First-principles data

When bis(acetylacetonato)dioxomolybdenum adsorbed on a full inhibitor layer of acetic acid (bound by AcOH → C2H3O* + O* + ½ H2; 3.9 per nm²), less one molecule per cell, on clean Mo(110) surface (1.54 nm² supercell, gas pressure 10 Pa) is calculated with transition-state theory on rev-vdW-DF2//r2SCAN+rVV10 (remark: not checked against measurements; with estimated vibrations), the log10(equilibrium coverage) of the molecularly adsorbed species at 250 °C, as a fraction of sites and with reactions neglected is 0.0. When YCd3 in Cmcm, No. 63 (c < a < b setting) is calculated with DFT-r2SCAN, the a-axis length is 7.047 Å, the unit-cell parameter b is 10.935 Å and the lattice constant c is 4.845 Å. Measurements on it find a = 7.044, b = 10.864, c = 4.837 Å (diffraction, on the paper's own axes). We ran DD-RSH-CAM on interstitial B in diamond cubic Si in Fd-3m (remark: the guest may have taken a host atom's site) and found that its nearest-neighbour distance d_NN of B (neighbour: Si), charge +1 is 2.05 Å. We ran transition-state theory on rev-vdW-DF2//r2SCAN+rVV10 on the reaction MoCl5 → MoCl4* + Cl* at a full inhibitor layer of 1,3-diisopropylimidazol-2-ylidene (bound by IiPr → IiPr*; 0.9 per nm²) on amorphous Al2O3 with 7.2 OH/nm² (1.11 nm² supercell, gas pressure 10 Pa) (remark: not checked against measurements; a product has no bond to the surface, and might desorb; a surface atom is drawn up, over an unknown barrier; from a constrained structure, not a true saddle; one patch of a glass that a learned potential made; the product can fall back, so it assumes a further step that takes 1 s; the slab has a lower form; with estimated vibrations) and found that its base-10 logarithm of the per-site net rate in s⁻¹ at 250 °C, assuming no competing reactions is 2.2, its base-10 logarithm of the per-site net rate in s⁻¹ at 400 °C, assuming no competing reactions is 0.4 and its base-10 logarithm of the per-site net rate in s⁻¹ at 550 °C, assuming no competing reactions is -2.1. When a Ga atom (bonded to 4 O; to 5 O without the defect; 3.88 Å from the defect) at interstitial H (charge +1; as a hydroxyl; nearest metals Zn at 2.3 Å, Ga at 2.4 Å, In at 2.5 Å, In at 2.8 Å and Zn at 3.0 Å) in melt-quenched amorphous InGaZnO4 (quench rate 3 K/ps) is calculated with LAK on r2SCAN geometries (remark: such values missed their lab check; a learned potential made the glass; includes a lasting rearrangement of the glass), the ⁷¹Ga QCC (C_Q) is 20.5 MHz. We ran HSE06 (partly with r2SCAN force constants) + T-matrix and Boltzmann transport on Ti on C's site in 4H-SiC in P63mc (4H polytype, hexagonal (h) C site, charge +2, Ti relaxed off the site, like an interstitial beside a vacancy, no free-carrier scattering, 1e20 defects/cm³) (remark: the same calculation in r2SCAN missed its lab check on dopants that give free carriers; from a small supercell, whose images affect the defect strongly) and found that its average phonon-defect scattering rate at 2 THz due to the mass difference only is 0.12 ns⁻¹, its average phonon-defect scattering rate at 3 THz due to the mass difference only is 0.72 ns⁻¹, its average phonon-defect scattering rate at 4 THz due to the mass difference only is 2.8 ns⁻¹, its average phonon-defect scattering rate at 6 THz due to the mass difference only is 29 ns⁻¹, its average phonon-defect scattering rate at 8 THz due to the mass difference only is 100 ns⁻¹ and its average phonon-defect scattering rate at 12 THz due to the mass difference only is 39 ns⁻¹. We ran ωB97M-V//ωB97X-D3(BJ) on gaseous ZrCp2Cl (name: chlorobis(cyclopentadienyl)zirconium) and found that its weight of Zr-centered 4d orbitals in the vertical-ionization hole orbital is 77 %, its weight of C-centered 2p orbitals in the vertical-ionization hole orbital is 10 %, its weight of Zr-centered 5s orbitals in the vertical-ionization hole orbital is 9 % and its r.m.s. radius of the orbital that loses an electron on vertical ionisation is 1.6 Å. When the gas-phase dissociative electron attachment e⁻ + NMe2Pr → nPr + NMe2⁻ (parent molecule: N,N-dimethylpropylamine) is calculated with PBE0-D3(BJ)//ωB97X-D3(BJ) (remark: not checked against measurements), the thermochemical threshold at 0 K is 2.72 eV. When Al-to-Ru transfer of CH3CH(CH2)CH3 on Al-terminated RuAl(100) (Al(CH3CH(CH2)CH3)3Cl* + RuCl(CO)3* → Al(CH3CH(CH2)CH3)2Cl* + Ru(CH3CH(CH2)CH3)Cl(CO)3*) is calculated with harmonic transition-state theory on rev-vdW-DF2 (remark: this method missed its lab check on barriers; a much lower path may exist), the common logarithm of the rate constant of the forward reaction in s⁻¹ per site, at 200 °C and unit coverages is -8.9, the common logarithm of the rate constant of the forward reaction in s⁻¹ per site, at 300 °C and unit coverages is -5.1, the common logarithm of the rate constant of the forward reaction in s⁻¹ per site, at 400 °C and unit coverages is -2.4 and the log10 k_b (s⁻¹ per site, unit coverages) at 300 °C is -2.0. We ran rev-vdW-DF2 on r2SCAN+rVV10 geometries on the reaction Si-O + NH3 → Si-NH2 + H-O of one molecule with one Si-O bond in a-SiO2 (minimum from a search over such bonds) (remark: barely checked against measurements; a learned potential made the glass; probably about 0.2 eV too low, to judge by coupled cluster on molecules) and found that its energy of the transition state with respect to the separated reactants (free molecule and glass) is 0.31 eV. When the reaction WOBr2(g) + e⁻ → WBr2⁺(g) + O⁻(g) + e⁻ is calculated with ωB97M-V//ωB97X-D3(BJ) (remark: not checked against measurements; a ground state's spin is unsure), the thermochemical threshold at 0 K is 14.04 eV. We ran RPBE//rev-vdW-DF2 on the reaction MoH2Cp2(g) + 2 SiH4(g) → MoSi2(s) + 2 CpH(g) + 4 H2(g) (remark: this method missed its lab check, putting depositions too far uphill) and found that its electronic reaction energy ΔE_r is -1.52 eV, its free energy of reaction, ΔG_r, at 200 °C and a partial pressure of 1 bar for each gas is -3.30 eV, its free energy of reaction, ΔG_r, at 300 °C and a partial pressure of 1 bar for each gas is -3.67 eV and its free energy of reaction, ΔG_r, at 400 °C and a partial pressure of 1 bar for each gas is -4.03 eV. When RuO4 adsorbed on a full inhibitor layer of 3-hexyne (bound by hexyne → C6H9* + ½ H2; 3.2 per nm²) on bare Ru(0001) (1.57 nm² cell) is calculated with r2SCAN+rVV10 (remark: not checked against measurements; the adsorbed precursor is ionized, so this holds only at about one per cell), the non-dissociative adsorption energy (negative if bound) is -1.07 eV. We ran r2SCAN with semicore states on a Zn atom (bonded to 4 O at 1.93 to 2.08 Å) in amorphous indium-zinc oxide (1:1 In:Zn) (pristine, quenched model 2) (remark: such values missed their lab check; a learned potential made the glass) and found that its C_Q(⁶⁷Zn) is -16.4 MHz. We ran PBE0-D3(BJ)//ωB97X-D3(BJ) on the gas-phase dissociative electron attachment e⁻ + SeF5 → SeF4⁻ + F (remark: not checked against measurements) and found that its thermochemical threshold at 0 K is -1.06 eV. When a Si atom (bonded to 3 O at 1.62 to 1.65 Å; 0.0 Å from the defect's centre; 3.6 Å into the amorphous SiO2 from the interface) at a Si dangling bond (backed by three O) (charge 0; spin moment 1 μB; 3.6 Å into the amorphous SiO2 from the interface) in a stack of SiO2 on Si0.75Ge0.25(001) strained to Si is calculated with DFT-HSE06 (remark: one small model of the interface; the alloy is an ordered stand-in), the ground-state IAO charge of Si is 1.40 e.